Simulation summary

tetragonal Mg2ZrTiO6 in P4/mmm (5 GPa, Cmmm starting geometry) was studied in rigid-ion Morse (force field), where its volume equals 12 Å³ per atom.
Within PET-OMat-S (machine-learned potential), trigonal RuZrTiN3 in P3m1 is found to have a formation energy of -1.0 eV per atom.
Within PET-MAD-S 1.6 (machine-learned potential), orthorhombic GaAl3As4 in Amm2 (under biaxial strain of +2.4% in the (100) plane) is found to have a lowest optical phonon at the zone centre (negative if imaginary) of 70.21 cm⁻¹.
Within PBE, Nb2CN in R-3m (+1.5% biaxial strain in the (10-10) plane) is found to have a density of states within about 0.2 eV of the Fermi level of 0.317 states/eV per atom and a mean Fermi velocity of 7.095 10⁵ m/s.
A nanosheet of Zr3SSe3Te2 was studied in HSE06, where its calculated smallest direct gap equals 0.758 eV.
orthorhombic LiCuVO4 in Imma was studied in r2SCAN, where its net magnetic moment equals 0.1 μB per atom. As measured, it has a saturation moment per atom of 0.1643 μB (single crystal, in a saturating field, along c, 1.3 K, pulsed-field magnetisation).
cubic TiC in Fm-3m (constrained to the VC lattice) was studied in r2SCAN, where its density of states within about 0.2 eV of the Fermi level equals 0.119 states/eV per atom.
Within PBE, tetragonal SrTiN2 in P4/nmm is found to have a bulk modulus of 121 GPa.
Within PBE+D2, trigonal Te in P3121 is found to have a volume of 32 Å³ per atom. As measured, Te (P3121) has a volume of 33.99 Å³/atom (diffraction).
Within PBEsol, antifluorite Rb2Te in Fm-3m is found to have a bulk modulus of 13 GPa.
trigonal AuNbCSn in P3m1 (under 0.5 GPa) was studied in optB86b-vdW (remark: doubtful), where its density of states within about 0.2 eV of the Fermi level equals 0.520 states/eV per atom.
tetragonal KMgScN2 in P-4m2 was studied in r2SCAN, where its calculated band gap equals 1.9 eV.
rhombohedral ScYAl2O6 in R32 was studied in SCAN, where its mean electron effective mass equals 3.11 electron masses.
rutile MgF2 (+1% (001) biaxial strain, out-of-plane dimension fixed) was studied in LDA, where its calculated band gap equals 6.6 eV. In the lab, unstrained MgF2 (P42/mnm) shows a band gap of 12.4 eV (reflectance).
Within LDA, tetragonal Cs2SnPbI6 in P4/mmm is found to have a mean electron effective mass of 0.11 electron masses.
Within PBE, cubic Hf3GeO8 in P-43m (+2% (111) biaxial strain, out-of-plane dimension fixed) is found to have an energy relative to the unstrained cell of 12.45 meV/atom and a mean in-plane stress, positive in tension of 9.145 GPa.